Tl2ReI2Br4 (C2/m) / r2SCAN+rVV10 / calculated Eg^dir: 1.62 eV / calculated SOC-corrected band gap: 1.27 eV
alpha-cadmium chromate / HSE06 / calculated Eg^dir: 3.54 eV / calculated SOC-corrected band gap: 3.54 eV
Hg2Na2CsF7 (I4/mmm) / HSE06 / calculated Eg^dir: 4.65 eV / calculated SOC-corrected band gap: 2.67 eV / calculated lowest direct energy gap with spin–orbit effects: 4.52 eV
GaHTe (Cm) / r2SCAN+rVV10 / calculated Eg^dir: 2.17 eV / calculated SOC-corrected band gap: 1.43 eV
BiSrLiCl6 (P-31c) / r2SCAN+rVV10 / calculated Eg^dir: 4.52 eV / calculated SOC-corrected band gap: 3.29 eV
CaMnSe2O8 (I-4m2) / HSE06 / calculated Eg^dir: 5.05 eV
InAlP2S8 (P222) / HSE06 / calculated Eg^dir: 3.61 eV / calculated SOC-corrected band gap: 3.61 eV
Rb2Te2 (Pbam) / HSE06 / calculated Eg^dir: 1.74 eV / calculated SOC-corrected band gap: 1.59 eV / calculated lowest direct energy gap with spin–orbit effects: 1.68 eV
PbCd2Sb2 (P-3m1) / HSE06 / calculated Eg^dir: 0.61 eV / calculated SOC-corrected band gap: 0.14 eV / calculated lowest direct energy gap with spin–orbit effects: 0.24 eV
Rb2AuVS4 (Fddd) / r2SCAN+rVV10 / calculated Eg^dir: 1.27 eV / calculated SOC-corrected band gap: 1.08 eV
VZr3F15 (R-3c) / HSE06 / calculated Eg^dir: 3.74 eV
SrSF (C2/m) / r²SCAN / calculated Eg^dir: 3.13 eV
Ce2SiS5 (P21/c) / HSE06 / calculated Eg^dir: 3.36 eV [experiment: band gap = 2.34 eV (monoclinic)]
GaSF (Pnnm) / HSE06 / calculated Eg^dir: 4.42 eV / calculated SOC-corrected band gap: 4.42 eV
Ac2TeSe2 (P-3m1) / HSE06 / calculated Eg^dir: 3.00 eV / calculated SOC-corrected band gap: 2.49 eV / calculated lowest direct energy gap with spin–orbit effects: 2.79 eV
neptunium trioxide (I4/mcm) / HSE06 / calculated Eg^dir: 3.41 eV
Fe5NiO8 (C2/m) / r2SCAN+U / calculated Eg^dir: 0.50 eV
indium monosulfide (Pnnm) / HSE06 / calculated Eg^dir: 2.55 eV / calculated SOC-corrected band gap: 2.21 eV [experiment: smallest direct gap = 2.58 eV (orthorhombic, single crystal, 10 K, optical absorption), band gap = 2.07 eV (β, orthorhombic, indirect)]
BaTeS2O8 (C2/m) / HSE06 / calculated Eg^dir: 3.51 eV / calculated SOC-corrected band gap: 3.47 eV / calculated lowest direct energy gap with spin–orbit effects: 3.57 eV
C20H14N2O2 (P21/c) / HSE06 / calculated Eg^dir: 2.55 eV / calculated SOC-corrected band gap: 2.23 eV
RbErGeBr6 (P312) / HSE06 (remark: 4f levels left out) / calculated Eg^dir: 4.38 eV
ZrPuCuS4 (Imma) / HSE06 / calculated Eg^dir: 0.34 eV
NpHI2 (Cm) / HSE06 / calculated Eg^dir: 2.98 eV
C14H13CoNO7 (P-1) / HSE06 / calculated Eg^dir: 3.14 eV